Relaxed structures from a DFT study of interstitial Au in AlP (F-43m)

They can include metastable forms and reference structures, such as a clean host or a free molecule. Learned potentials proposed many of the starting structures, and made any amorphous part.

A periodic cell (Al27AuP27, net moment 1 μB), relaxed in r2SCAN:
55
Lattice="-8.2175 0 8.2175 0 8.2175 8.2175 -8.2175 8.2175 0" pbc="T T T"
Al -5.412 5.41 0.05
Al -8.217 8.233 0.024
Al -2.814 2.808 0.069
Al -5.385 2.813 2.642
Al -2.8 5.403 2.657
P -4.1 4.118 4.104
P -6.845 6.851 4.094
P -9.583 9.591 4.095
Al -5.442 0.019 5.459
Al -2.73 2.742 5.462
Al -5.477 5.479 5.464
Al -8.212 8.219 5.465
Al -8.218 13.662 5.461
P -6.849 4.112 6.828
P -9.585 6.852 6.829
P -4.107 6.851 6.834
P -12.314 9.605 6.839
P -6.841 9.593 6.833
P -9.589 12.331 6.839
Al -5.478 2.75 8.201
Al -8.214 5.479 8.198
Al -2.739 5.485 8.205
Al -10.95 8.22 8.199
Al -5.472 8.219 8.203
Al -8.214 10.958 8.199
P -9.571 4.114 9.574
P -12.325 6.868 9.573
P -6.843 6.851 9.566
P -15.056 9.606 9.582
P -9.592 9.604 9.565
P -4.104 9.585 9.573
P -12.325 12.335 9.57
P -6.856 12.333 9.57
P -9.588 15.068 9.576
Al -8.214 2.742 10.948
Al -5.473 5.485 10.936
Al -13.697 8.223 10.947
Al -8.213 8.231 10.91
Al -2.735 8.221 10.942
Al -10.956 10.966 10.941
Al -8.216 13.697 10.944
P -9.679 6.784 12.216
P -6.755 9.689 12.215
P -12.331 9.604 12.305
P -15.056 12.333 12.306
P -9.586 12.333 12.31
P -12.322 15.07 12.305
Al -10.983 8.232 13.683
Au -8.21 8.203 13.67
Al -13.695 10.961 13.682
Al -8.217 10.96 13.676
Al -10.955 13.697 13.679
P -12.325 12.333 15.043
P -9.671 9.682 15.14
P -14.977 15.005 15.144

A periodic cell (Al27AuP27, charge -1), relaxed in r2SCAN with forces of up to 0.17 eV/Å left:
55
Lattice="-8.2175 0 8.2175 0 8.2175 8.2175 -8.2175 8.2175 0" pbc="T T T"
Al -10.943 8.211 2.732
P -4.013 4.059 4.015
P -6.854 6.817 3.988
P -9.58 9.62 4.063
Al -5.386 5.328 5.374
Al -5.469 0.006 5.467
Al -8.3 8.248 5.451
Al -10.931 10.945 5.473
Al -5.49 10.968 5.488
Al -8.215 13.688 5.479
Au -6.609 6.965 6.637
P -6.825 4.011 6.815
P -3.989 6.821 6.847
P -9.71 6.873 6.84
P -12.318 9.601 6.829
P -9.59 12.32 6.848
P -6.865 9.7 6.87
Al -8.134 5.573 8.128
Al -10.918 2.782 8.207
Al -10.997 8.222 8.22
Al -0.002 8.214 8.216
Al -13.7 10.927 8.207
Al -8.238 10.972 8.235
Al -10.94 13.668 8.232
Al -5.481 13.688 8.216
Al -5.439 8.264 8.316
P -9.524 4.168 9.523
P -12.337 6.849 9.583
P -15.071 9.59 9.584
P -9.605 9.582 9.601
P -4.05 9.631 9.589
P -12.344 12.32 9.591
P -6.852 12.318 9.587
P -9.593 15.059 9.586
P -6.844 6.878 9.7
Al -8.208 2.777 10.92
Al -10.905 5.486 10.899
Al -13.707 8.21 10.936
Al -5.473 10.95 10.932
Al -8.236 13.669 10.934
Al -8.223 8.223 10.994
Al -10.974 10.945 10.97
Al -13.7 13.701 10.978
P -9.586 6.844 12.332
P -12.344 9.574 12.337
P -6.832 9.601 12.313
P -15.062 12.326 12.325
P -9.596 12.318 12.337
P -12.314 15.078 12.311
Al -10.937 8.212 13.696
Al -8.214 10.923 13.693
Al -10.985 13.697 13.697
P -9.59 9.588 15.067
P -12.331 12.325 15.06
P -15.059 15.072 15.058

A periodic cell (Al27AuP27, charge -1), relaxed in r2SCAN with forces of up to 0.11 eV/Å left:
55
Lattice="-8.2175 0 8.2175 0 8.2175 8.2175 -8.2175 8.2175 0" pbc="T T T"
Al -5.503 8.197 2.733
Al -2.753 5.46 2.76
Al -8.258 10.929 2.757
Al -8.161 5.352 2.858
P -4.115 4.089 4.128
P -6.839 6.826 4.132
P -9.611 9.554 4.13
Al -5.472 5.477 5.509
Al -8.232 8.185 5.492
Al -2.817 8.192 5.465
Al -10.958 10.926 5.505
Al -5.507 10.938 5.491
Al -8.248 13.68 5.501
Al -8.023 2.622 5.585
P -6.82 4.169 6.895
P -9.601 6.822 6.864
P -4.11 6.811 6.889
P -12.322 9.563 6.858
P -6.863 9.559 6.87
P -9.609 12.311 6.878
Al -7.395 0.762 7.444
Al -8.229 5.471 8.239
Al -10.961 8.206 8.224
Al -5.492 8.184 8.243
Al -13.736 10.909 8.223
Al -8.228 10.94 8.24
Al -2.823 10.972 8.243
Al -5.495 13.694 8.233
Au -1.252 8.087 8.345
Al -11.025 13.593 8.286
P -9.617 4.092 9.597
P -12.334 6.836 9.598
P -6.859 6.817 9.619
P -4.109 9.54 9.614
P -9.596 9.571 9.608
P -12.386 12.233 9.622
P -6.837 12.303 9.602
P -15.074 9.597 9.668
P -9.816 14.702 9.936
Al -5.464 10.922 10.944
Al -8.219 8.2 10.966
Al -10.94 10.941 11.005
Al -13.71 13.646 10.987
Al -11.015 16.352 11.048
P -9.61 6.846 12.347
P -6.793 9.538 12.271
P -12.372 9.575 12.312
P -15.115 12.3 12.347
P -9.506 12.199 12.448
P -12.363 15 12.392
Al -10.932 13.632 13.706
Al -13.704 16.402 13.713
P -9.796 9.73 14.932
P -15.04 14.992 15.039
P -12.372 12.334 15.074

A periodic cell (Al27AuP27, net moment 1 μB), relaxed in r2SCAN:
55
Lattice="-8.2175 0 8.2175 0 8.2175 8.2175 -8.2175 8.2175 0" pbc="T T T"
Al -0.067 2.724 2.743
Al -2.806 5.465 2.739
P -6.831 6.926 4.017
P -4.171 4.096 4.105
P -9.654 9.575 4.107
Al -2.804 2.722 5.476
Au -8.282 5.441 5.492
Al -5.51 5.475 5.475
Al -0.064 5.463 5.478
Al -8.287 8.203 5.477
Al -2.8 8.204 5.478
Al -5.545 10.938 5.481
P -12.395 9.577 6.838
P -6.917 9.572 6.847
P -9.653 12.314 6.844
P -6.822 4.027 6.945
P -4.166 6.845 6.851
P -9.745 6.933 6.94
Al -2.8 5.465 8.213
Al -5.542 8.21 8.215
Al -0.065 8.202 8.214
Al -8.283 10.941 8.214
Al -2.808 10.946 8.219
Al -5.541 13.681 8.217
Al -8.288 5.477 8.255
Al -11.105 8.274 8.305
Al -13.694 10.868 8.287
P -9.658 4.094 9.591
P -12.393 6.83 9.588
P -6.906 6.849 9.592
P -15.144 9.576 9.586
P -9.64 9.576 9.591
P -4.175 9.579 9.586
P -12.39 12.332 9.589
P -6.91 12.312 9.582
P -9.66 15.064 9.579
Al -13.679 8.27 10.878
Al -11.085 10.867 10.893
Al -8.281 13.692 10.924
Al -5.548 5.467 10.96
Al -8.282 8.201 10.961
Al -2.805 8.21 10.955
Al -5.54 10.947 10.953
P -9.743 12.25 12.231
P -9.654 6.836 12.327
P -12.389 9.577 12.335
P -6.907 9.575 12.32
P -15.13 12.312 12.328
P -12.398 15.063 12.319
Al -5.545 8.203 13.694
Al -8.281 10.906 13.695
Al -11.05 13.696 13.699
P -9.656 9.576 15.069
P -12.393 12.313 15.066
P -15.129 15.055 15.064

A periodic cell (Al27AuP27, charge +1), relaxed in r2SCAN with forces of up to 0.15 eV/Å left:
55
Lattice="-8.2175 0 8.2175 0 8.2175 8.2175 -8.2175 8.2175 0" pbc="T T T"
Al -8.251 8.212 0.043
Al -2.645 2.614 0.097
Al -5.442 5.485 0.08
Al -0.077 2.625 2.665
Al -5.473 2.752 2.743
Al -2.746 5.478 2.747
Al -10.921 8.212 2.712
Al -8.206 5.471 2.759
Al -5.476 8.213 2.76
P -4.109 4.116 4.112
P -6.845 6.85 4.118
P -9.604 9.559 4.128
Al -0.076 5.494 5.44
Al -5.485 0.09 5.475
Al -8.219 2.752 5.486
Al -2.74 2.751 5.476
Al -10.891 5.484 5.518
Al -5.479 5.479 5.482
Al -8.204 8.213 5.487
Al -2.756 8.216 5.479
Al -5.477 10.905 5.485
P -6.851 4.116 6.849
P -4.114 6.852 6.846
P -9.588 12.335 6.844
P -9.578 6.88 6.875
P -12.317 9.617 6.86
P -6.858 9.599 6.858
Al -5.486 2.75 8.217
Al -8.215 5.479 8.211
Al -2.754 5.474 8.206
Al -10.952 8.25 8.227
Al -5.482 8.217 8.204
Al -8.217 10.978 8.216
P -9.582 4.117 9.594
P -12.301 6.882 9.606
P -6.881 6.886 9.568
P -15.049 9.558 9.574
P -9.592 9.628 9.585
P -4.124 9.555 9.613
P -12.333 12.331 9.586
P -6.848 12.331 9.591
P -9.588 15.028 9.593
Al -5.519 5.491 10.879
Al -8.232 8.252 10.945
Al -10.963 10.975 10.96
P -15.189 12.287 12.201
P -9.608 6.886 12.298
P -12.321 9.599 12.322
P -6.868 9.621 12.31
P -9.593 12.33 12.332
P -12.325 15.123 12.304
Au -13.683 13.51 13.726
P -9.565 9.555 15.054
P -15.086 15.129 15.079
P -12.193 12.261 15.209

A periodic cell (Al27AuP27, net moment 1 μB), relaxed in r2SCAN:
55
Lattice="-8.2175 0 8.2175 0 8.2175 8.2175 -8.2175 8.2175 0" pbc="T T T"
Al -5.471 5.471 0.036
Al -0.051 0.038 0.056
Al -2.661 2.649 0.057
Al -2.634 0.056 2.643
Al -0.057 2.641 2.658
Al -2.731 5.461 2.735
Al -5.467 8.201 2.735
P -4.097 4.095 4.103
P -6.834 6.836 4.104
P -9.569 9.572 4.111
Al -10.912 5.481 5.467
Al -5.468 5.459 5.474
Al -0.025 5.468 5.468
Al -8.203 8.2 5.474
Al -2.73 8.2 5.472
Al -10.947 10.938 5.47
Al -5.476 10.909 5.472
P -6.837 4.093 6.842
P -4.099 6.836 6.839
P -12.312 9.573 6.838
P -6.844 9.574 6.847
P -9.582 12.307 6.845
P -9.574 6.85 6.851
Al -8.199 5.469 8.204
Al -10.946 8.215 8.216
Al -5.47 8.2 8.206
Al -13.682 10.936 8.206
Al -8.211 10.944 8.215
Al -10.946 13.681 8.21
P -9.573 4.114 9.573
P -12.306 6.846 9.589
P -6.847 6.85 9.575
P -15.045 9.57 9.577
P -9.582 9.587 9.586
P -4.11 9.573 9.574
P -12.315 12.312 9.576
P -6.842 12.306 9.59
P -9.566 15.047 9.572
Al -5.467 5.48 10.918
Al -8.212 8.212 10.949
Al -10.951 10.95 10.954
Al -5.465 10.938 10.954
Al -8.205 13.682 10.953
P -15.164 12.248 12.218
P -12.226 15.163 12.224
P -9.585 6.844 12.309
P -12.315 9.573 12.319
P -6.835 9.572 12.314
P -9.57 12.31 12.319
Au -13.652 13.629 13.646
Al -8.199 10.935 13.687
Al -13.681 16.423 13.683
P -9.576 9.573 15.048
P -15.126 15.123 15.128
P -12.227 12.253 15.164

A periodic cell (Al64AuP64, charge +1), relaxed in r2SCAN with forces of up to 0.11 eV/Å left:
129
Lattice="-10.9567 0 10.9567 0 10.9567 10.9567 -10.9567 10.9567 0" pbc="T T T"
Al -2.719 2.717 0.003
Al -5.375 5.361 0.063
Al -8.209 8.235 0.076
Al -5.468 2.729 2.742
Al -0.003 2.717 2.718
Al -8.212 5.479 2.747
Al -2.736 5.467 2.738
Al -10.96 8.225 2.748
Al -5.473 8.213 2.747
Al -8.219 10.967 2.751
P -4.108 4.106 4.106
P -6.848 6.851 4.108
P -9.585 9.59 4.11
P -12.324 12.318 4.103
Al -5.4 0.037 5.399
Al -0.056 5.367 5.381
Al -2.742 2.73 5.465
Al -8.213 2.753 5.477
Al -10.953 5.482 5.479
Al -5.476 5.481 5.473
Al -13.678 8.225 5.478
Al -8.219 8.219 5.48
Al -2.749 8.214 5.47
Al -10.956 10.952 5.476
Al -5.479 10.953 5.476
Al -8.221 13.667 5.474
P -6.85 4.123 6.845
P -9.592 6.855 6.848
P -4.111 6.851 6.843
P -6.849 9.59 6.845
P -15.062 12.33 6.845
P -12.338 15.05 6.845
P -12.328 9.598 6.854
P -9.593 12.322 6.851
Al -8.227 0.072 8.216
Al -10.965 2.753 8.22
Al -5.482 2.752 8.207
Al -13.678 5.483 8.218
Al -8.222 5.488 8.216
Al -2.75 5.479 8.208
Al -10.957 8.224 8.218
Al -5.484 8.219 8.214
Al -0.078 8.242 8.204
Al -13.679 10.981 8.217
Al -8.22 10.951 8.217
Al -2.754 10.969 8.216
Al -10.971 13.68 8.209
Al -5.475 13.667 8.219
Al -16.288 8.265 8.274
Al -8.241 16.252 8.259
P -9.591 4.118 9.584
P -12.328 6.858 9.59
P -6.853 6.856 9.586
P -9.593 9.594 9.587
P -4.114 9.592 9.579
P -15.026 9.653 9.64
P -12.33 12.343 9.594
P -6.855 12.323 9.589
P -17.801 12.353 9.595
P -9.643 15.04 9.638
P -15.07 15.07 9.579
P -12.346 17.809 9.584
Al -5.484 5.483 10.948
Al -8.226 2.753 10.958
Al -10.958 5.481 10.953
Al -13.682 8.219 10.971
Al -8.224 8.224 10.951
Al -2.751 8.227 10.954
Al -16.445 10.996 10.984
Al -10.959 10.964 10.954
Al -5.48 10.952 10.952
Al -13.701 13.716 10.961
Al -8.215 13.68 10.967
Al -10.987 16.467 10.98
P -12.322 4.106 12.321
P -15.054 6.843 12.332
P -9.596 6.858 12.322
P -12.332 9.604 12.326
P -6.859 9.598 12.322
P -20.54 12.317 12.315
P -9.601 12.343 12.325
P -4.107 12.318 12.321
P -15.069 12.359 12.34
P -6.848 15.047 12.338
P -17.809 15.074 12.321
P -12.346 15.09 12.338
P -15.075 17.813 12.316
P -9.591 17.806 12.343
P -12.314 20.541 12.31
P -17.792 9.611 12.354
Al -8.223 5.485 13.674
Al -10.977 8.219 13.676
Al -5.483 8.227 13.674
Al -13.704 10.972 13.696
Al -8.221 10.983 13.673
Al -2.723 10.951 13.676
Al -16.444 13.72 13.708
Al -10.968 13.717 13.694
Al -13.714 16.459 13.707
P -9.649 9.658 15.012
P -20.523 15.031 15.031
P -17.818 17.821 15.047
P -15.041 20.528 15.039
P -12.332 6.843 15.054
P -15.064 9.591 15.06
P -17.8 12.328 15.065
P -6.849 12.33 15.06
P -12.349 12.359 15.06
P -15.088 15.1 15.081
P -9.585 15.069 15.064
P -12.322 17.81 15.07
Al -8.281 8.278 16.282
Al -10.991 10.997 16.436
Al -13.714 13.72 16.436
Al -16.456 16.468 16.449
P -20.73 17.816 17.678
P -12.36 9.614 17.787
P -15.068 12.329 17.796
P -9.604 12.355 17.794
P -17.797 15.036 17.796
P -12.328 15.074 17.802
P -15.051 17.817 17.81
P -17.783 20.67 17.754
Au -18.763 18.645 18.776
P -12.318 12.318 20.538
P -15.032 15.03 20.521
P -20.526 20.53 20.524
P -17.688 17.792 20.737
Al -10.95 10.952 21.904

A periodic cell (Al64AuP64, charge -1), relaxed in r2SCAN:
129
Lattice="-10.9567 0 10.9567 0 10.9567 10.9567 -10.9567 10.9567 0" pbc="T T T"
Al -5.444 5.434 0.03
Al -8.214 8.204 0.03
Al -5.475 8.21 2.734
P -4.1 4.094 4.099
P -6.844 6.838 4.104
P -9.59 9.586 4.107
P -12.319 12.317 4.094
Al -5.44 0.031 5.441
Al -0.032 5.434 5.444
Al -5.471 5.465 5.471
Al -13.642 8.22 5.467
Al -8.217 8.211 5.472
Al -2.734 8.21 5.474
Al -10.96 10.954 5.481
Al -5.48 10.958 5.48
Al -8.223 13.641 5.472
Al -13.684 13.679 5.472
P -6.843 4.099 6.842
P -9.584 6.842 6.846
P -4.105 6.839 6.843
P -6.847 9.58 6.846
P -15.048 12.332 6.841
P -12.336 15.044 6.842
P -12.315 9.599 6.856
P -9.604 12.312 6.856
Al -8.207 0.02 8.208
Al -13.653 5.472 8.218
Al -8.215 5.467 8.215
Al -10.955 8.213 8.216
Al -5.473 8.211 8.216
Al -0.03 8.203 8.213
Al -13.679 10.975 8.217
Al -8.219 10.951 8.217
Al -5.475 13.643 8.222
Al -16.43 13.684 8.215
Al -10.985 13.669 8.218
Al -13.689 16.426 8.215
Al -16.279 8.266 8.262
Al -8.284 16.251 8.283
P -9.591 4.106 9.59
P -6.846 6.841 9.584
P -12.318 6.854 9.599
P -9.59 9.587 9.59
P -4.109 9.586 9.59
P -17.804 12.331 9.593
P -12.337 12.328 9.607
P -6.858 12.311 9.602
P -15.064 15.06 9.586
P -12.338 17.8 9.595
P -15.018 9.648 9.651
P -9.668 15.003 9.666
Al -10.957 5.481 10.958
Al -13.684 8.21 10.978
Al -8.217 8.213 10.954
Al -16.448 10.984 10.99
Al -10.963 10.954 10.963
Al -5.483 10.954 10.96
Al -19.167 13.689 10.956
Al -13.707 13.696 10.979
Al -8.218 13.67 10.983
Al -16.434 16.43 10.962
Al -10.999 16.443 10.998
Al -13.692 19.164 10.959
P -12.318 4.094 12.317
P -15.053 6.835 12.335
P -9.599 6.854 12.318
P -17.805 9.589 12.337
P -12.335 9.595 12.335
P -6.858 9.598 12.316
P -20.539 12.312 12.312
P -9.605 12.328 12.336
P -4.096 12.317 12.318
P -6.843 15.045 12.335
P -17.802 15.05 12.317
P -15.051 17.798 12.314
P -9.596 17.8 12.337
P -12.312 20.538 12.31
P -15.082 12.349 12.357
P -12.357 15.071 12.357
Al -5.467 8.22 13.643
Al -13.687 5.465 13.686
Al -8.218 5.469 13.652
Al -10.978 8.21 13.685
Al -19.169 10.953 13.693
Al -13.705 10.969 13.705
Al -8.218 10.973 13.681
Al -21.901 13.68 13.685
Al -16.426 13.737 13.741
Al -10.978 13.696 13.706
Al -5.472 13.679 13.684
Al -13.739 16.422 13.739
Al -8.216 16.426 13.689
Al -10.96 19.164 13.691
Al -13.681 21.898 13.681
P -17.82 17.83 14.936
P -9.651 9.646 15.02
P -6.841 12.332 15.049
P -12.314 17.798 15.05
P -15.048 20.529 15.048
P -12.336 6.835 15.052
P -15.067 9.583 15.067
P -17.802 12.313 15.051
P -12.357 12.349 15.082
P -20.528 15.047 15.051
P -15.149 15.148 15.148
P -9.587 15.061 15.064
Al -8.26 8.263 16.281
Al -10.99 10.983 16.448
Al -13.742 13.738 16.425
Al -8.216 13.684 16.43
Al -10.962 16.431 16.434
Al -16.59 16.589 16.589
P -12.337 9.589 17.805
P -15.053 12.315 17.802
P -9.593 12.33 17.804
P -17.833 14.936 17.829
P -12.319 15.051 17.802
P -20.682 17.77 17.784
P -14.938 17.832 17.819
P -17.773 20.674 17.774
Au -18.134 18.097 18.138
Al -13.695 10.953 19.169
Al -10.957 13.69 19.166
P -12.314 12.313 20.536
P -15.051 15.047 20.526
P -20.524 20.519 20.523
P -17.785 17.772 20.682
Al -13.685 13.681 21.9
Al -21.894 21.892 21.893

A periodic cell (Al64AuP64, net moment 1 μB), relaxed in r2SCAN:
129
Lattice="-10.9567 0 10.9567 0 10.9567 10.9567 -10.9567 10.9567 0" pbc="T T T"
Al -5.426 5.427 0.026
Al -8.214 8.222 0.029
Al -5.469 2.737 2.731
Al -8.212 5.48 2.74
Al -10.956 8.217 2.741
Al -8.213 10.959 2.744
P -4.102 4.107 4.103
P -6.843 6.85 4.107
P -9.586 9.588 4.111
P -12.32 12.324 4.101
Al -5.428 0.029 5.428
Al -0.025 5.427 5.427
Al -8.21 2.739 5.474
Al -10.955 5.481 5.478
Al -5.473 5.477 5.473
Al -13.656 8.228 5.473
Al -8.214 8.219 5.479
Al -10.956 10.958 5.478
Al -13.687 13.693 5.47
Al -8.224 13.659 5.474
P -6.842 4.109 6.843
P -4.107 6.85 6.843
P -9.586 6.851 6.847
P -6.848 9.594 6.848
P -15.052 12.336 6.838
P -12.331 15.059 6.842
P -12.318 9.603 6.857
P -9.6 12.322 6.855
Al -8.216 0.029 8.216
Al -10.954 2.744 8.214
Al -5.473 2.738 8.211
Al -13.657 5.475 8.221
Al -8.212 5.48 8.213
Al -2.739 5.479 8.212
Al -10.951 8.222 8.218
Al -5.478 8.219 8.214
Al -0.029 8.223 8.214
Al -13.679 10.984 8.214
Al -8.219 10.96 8.219
Al -2.744 10.959 8.214
Al -10.984 13.679 8.214
Al -5.473 13.66 8.224
Al -16.253 8.29 8.29
Al -8.29 16.247 8.292
P -9.585 4.115 9.585
P -12.318 6.86 9.596
P -6.846 6.851 9.585
P -9.59 9.596 9.59
P -4.111 9.588 9.586
P -17.802 12.34 9.59
P -12.336 12.338 9.601
P -6.855 12.323 9.6
P -15.066 15.069 9.582
P -12.337 17.81 9.588
P -15.009 9.665 9.665
P -9.672 15.011 9.671
Al -8.214 2.743 10.954
Al -10.954 5.481 10.955
Al -5.478 5.481 10.955
Al -13.676 8.216 10.983
Al -8.218 8.222 10.951
Al -2.74 8.217 10.956
Al -16.452 10.996 10.994
Al -10.959 10.967 10.958
Al -5.478 10.958 10.956
Al -13.706 13.71 10.972
Al -8.214 13.679 10.984
Al -11 16.462 11
P -12.318 4.102 12.318
P -15.053 6.842 12.331
P -9.596 6.86 12.318
P -17.802 9.595 12.34
P -12.332 9.609 12.332
P -6.857 9.603 12.319
P -20.531 12.315 12.311
P -9.602 12.338 12.336
P -4.101 12.324 12.321
P -17.801 15.062 12.319
P -6.842 15.059 12.332
P -15.062 17.808 12.318
P -9.588 17.81 12.337
P -12.311 20.539 12.311
P -15.076 12.358 12.353
P -12.356 15.081 12.356
Al -13.687 5.47 13.688
Al -8.221 5.474 13.658
Al -16.429 8.215 13.695
Al -10.983 8.216 13.676
Al -5.472 8.228 13.657
Al -13.706 10.975 13.706
Al -8.214 10.984 13.679
Al -21.905 13.677 13.677
Al -16.433 13.734 13.73
Al -10.972 13.711 13.706
Al -13.728 16.445 13.728
Al -13.675 21.91 13.676
P -9.666 9.665 15.008
P -20.528 15.044 15.041
P -17.825 17.832 14.977
P -15.041 20.535 15.042
P -12.331 6.842 15.053
P -15.067 9.589 15.067
P -17.801 12.325 15.059
P -6.838 12.336 15.052
P -12.353 12.358 15.075
P -15.126 15.136 15.125
P -9.582 15.069 15.066
P -12.318 17.808 15.062
Al -8.289 8.291 16.253
Al -13.695 8.215 16.429
Al -16.435 10.962 16.435
Al -13.731 13.734 16.433
Al -10.995 10.997 16.451
Al -16.529 16.537 16.528
P -12.341 9.595 17.801
P -15.059 12.326 17.801
P -9.59 12.341 17.802
P -17.823 14.984 17.822
P -12.319 15.062 17.801
P -20.667 17.785 17.769
P -14.978 17.831 17.824
P -17.776 20.665 17.773
Au -18.201 18.189 18.202
P -12.312 12.315 20.532
P -15.041 15.045 20.528
P -20.524 20.528 20.524
P -17.77 17.782 20.667
Al -13.677 13.677 21.906
Al -21.897 21.901 21.897

A periodic cell (Al64AuP64, charge +2, net moment 1 μB), relaxed in r2SCAN with forces of up to 0.15 eV/Å left:
129
Lattice="-10.9567 0 10.9567 0 10.9567 10.9567 -10.9567 10.9567 0" pbc="T T T"
Al -5.437 2.748 2.719
Al -10.932 8.243 2.731
Al -13.683 10.962 2.738
Al -10.956 13.7 2.747
P -4.093 4.111 4.105
P -6.86 6.841 4.12
P -9.592 9.612 4.109
P -12.33 12.331 4.114
Al -5.432 5.489 5.472
Al -0.002 5.479 5.48
Al -8.187 8.309 5.471
Al -16.417 10.93 5.496
Al -10.962 10.975 5.486
Al -13.69 13.701 5.485
Al -8.223 13.699 5.479
Au -8.935 5.093 5.655
Al -11.279 5.751 5.718
P -12.359 9.608 6.843
P -15.075 12.333 6.847
P -6.796 4.099 6.863
P -4.097 6.856 6.852
P -6.817 9.615 6.863
P -9.595 12.333 6.852
P -12.328 15.069 6.852
P -9.537 7.014 6.989
Al -10.932 2.751 8.223
Al -5.448 8.236 8.221
Al -0.004 8.215 8.219
Al -13.719 10.971 8.233
Al -8.225 10.967 8.21
Al -10.965 13.698 8.22
Al -5.498 13.693 8.213
Al -13.691 16.435 8.22
Al -8.227 16.437 8.216
Al -8.172 5.488 8.339
Al -11.093 8.291 8.32
Al -16.411 13.65 8.279
P -9.587 4.115 9.605
P -12.371 6.832 9.624
P -6.801 6.879 9.62
P -15.078 9.589 9.592
P -9.591 9.587 9.586
P -4.091 9.602 9.595
P -17.821 12.314 9.604
P -12.336 12.329 9.588
P -6.856 12.318 9.588
P -15.066 15.07 9.593
P -9.597 15.068 9.587
P -12.328 17.804 9.591
Al -16.417 5.498 10.928
Al -10.981 10.948 10.948
Al -8.226 13.696 10.937
Al -10.961 16.433 10.95
Al -10.952 0.009 10.955
Al -13.68 2.742 10.954
Al -10.96 5.482 10.979
Al -19.176 8.222 10.952
Al -13.727 8.229 10.984
Al -8.227 8.215 10.968
Al -16.443 10.948 10.97
Al -5.476 10.96 10.955
Al -19.173 13.697 10.976
Al -13.714 13.686 10.957
Al -16.421 16.431 10.982
Al -13.686 19.178 10.96
P -12.326 4.11 12.332
P -15.081 6.847 12.34
P -9.591 6.852 12.333
P -17.817 9.586 12.334
P -12.336 9.59 12.331
P -6.85 9.587 12.317
P -20.548 12.333 12.33
P -15.075 12.323 12.329
P -9.589 12.304 12.3
P -4.089 12.322 12.314
P -6.793 15.043 12.269
P -17.806 15.069 12.332
P -12.351 15.075 12.315
P -15.06 17.815 12.333
P -9.594 17.806 12.317
P -12.316 20.549 12.326
Al -11.081 13.592 13.615
Al -8.149 16.449 13.579
Al -13.687 5.487 13.695
Al -8.223 5.477 13.701
Al -16.441 8.229 13.697
Al -10.966 8.218 13.698
Al -5.494 8.213 13.694
Al -13.722 10.943 13.697
Al -8.231 10.936 13.683
Al -19.171 10.975 13.694
Al -16.444 13.694 13.696
Al -13.728 16.42 13.695
P -9.36 14.753 14.726
P -6.777 12.269 15.01
P -12.375 17.862 15.025
P -15.072 20.548 15.046
P -12.327 6.852 15.069
P -15.077 9.582 15.074
P -9.594 9.588 15.064
P -17.806 12.333 15.069
P -12.362 12.305 15.087
P -20.547 15.068 15.069
P -15.086 15.072 15.068
P -17.817 17.81 15.066
Al -13.689 8.223 16.435
Al -8.228 8.215 16.437
Al -10.963 10.941 16.434
Al -16.424 10.979 16.434
Al -13.733 13.701 16.424
Al -16.459 16.438 16.437
Al -13.745 19.202 16.445
Al -8.127 13.517 16.451
P -12.326 9.589 17.808
P -15.062 12.336 17.814
P -9.591 12.305 17.81
P -17.817 15.068 17.808
P -12.38 15.052 17.845
P -20.551 17.808 17.807
P -15.087 17.809 17.805
P -17.813 20.544 17.804
Al -13.683 10.968 19.175
Al -13.752 16.446 19.201
Al -16.45 19.182 19.18
Al -19.178 21.895 19.188
P -12.308 12.341 20.533
P -15.075 15.047 20.544
P -17.812 17.808 20.54
P -20.551 20.541 20.548
